First-principles data

According to GGA-PBE, a neutral Te-on-In antisite (6-fold site) in In3Te4 (Fd-3m) (28-atom cell, In-rich) (remark: doubtful: it includes the strain energy of another functional's geometry) has an E_form of 2.19 eV.
According to GGA-PBE, a neutral oxygen vacancy defect (next to 1 Ge, 1 Si and 1 Sn) in Sn₂SiGeO₈ (Immm) (24 atoms per supercell) has an average nearest-neighbor outward relaxation at the defect site of -0.182 Å and a maximum atomic displacement in the host lattice of 0.725 Å.
As measured, SiSe2 (Ibam) has a volume of 28.28 Å³/atom (diffraction). According to PBE+D3(BJ), SiSe2 (Ibam) has a volume of 27.0 Å^3/atom.
At the GGA-PBE level, WN(101̄0) surface (P6₃mc) (10.0 Å thin film) shows a surface energy of 1.06 J m⁻².
According to GGA-PBE, phosphorus incorporated on the boron sublattice in AlB2-type TaB₂ (doped with 12.5% phosphorus and biaxially strained by +0.75% in the (0001) plane) has a density of states within about 0.4 eV of the Fermi energy of 0.393 states/eV per atom.
According to GFN1-xTB (tight binding), Ge3Si (P-1) has a calculated HOMO-LUMO gap of 0.145 eV.
According to optB88-vdW, HfTiO₄(010) surface (P2₁/m) (3.8 Å thin film) has an ionization energy of 7.86 eV.
At the PET-OMAD-S (machine-learned potential) level, Pt2Ge (I4/mmm) shows a Voigt–Reuss–Hill shear modulus of 53.42 GPa, a Hill-averaged Young's modulus of 146.4 GPa, a second-order elastic constant C11 of 254.7 GPa, a second-order elastic constant C12 of 204.3 GPa, a second-order elastic constant C13 of 149.9 GPa and a second-order elastic constant C33 of 211.8 GPa.
In the lab, Au (Fm-3m) shows a work function of 5.16 eV ((110) face). At the optB88-vdW level, bcc Au(110) surface (11.5 Å thin film) shows a vacuum work function of 5.20 eV.
At the GGA-PBE level, a neutral hafnium-on-titanium antisite defect (site 1 of 2) in HfTi₃Si₈ (C222) (24 atoms per supercell) shows a density of states within about 0.4 eV of the Fermi energy of 0.326 states/eV per atom.
At the r²SCAN level, Bi substituting for Sr in Sr2TiTaO6 (P4/mmm) (12.5% Bi) shows a lattice parameter a of 3.997 Å, a c lattice constant of 7.976 Å, a ⟨dNN⟩ (dopant site, 12-fold coordination) of 2.820 Å and a per-atom volume change ΔV/V0 of 0.701 %.
Experiment gives ThRhAl (P-62m) a = 7.183, c = 4.12 Å. At the r²SCAN level, ThRhAl (P6̄2m) shows a lattice parameter a of 7.163 Å, a c lattice constant of 4.158 Å, a density ρ of 9.759 g/cm^3, a ⟨dNN⟩ of 2.801 Å and an Al–neighbour distance averaged over the 6 closest atoms of 2.766 Å.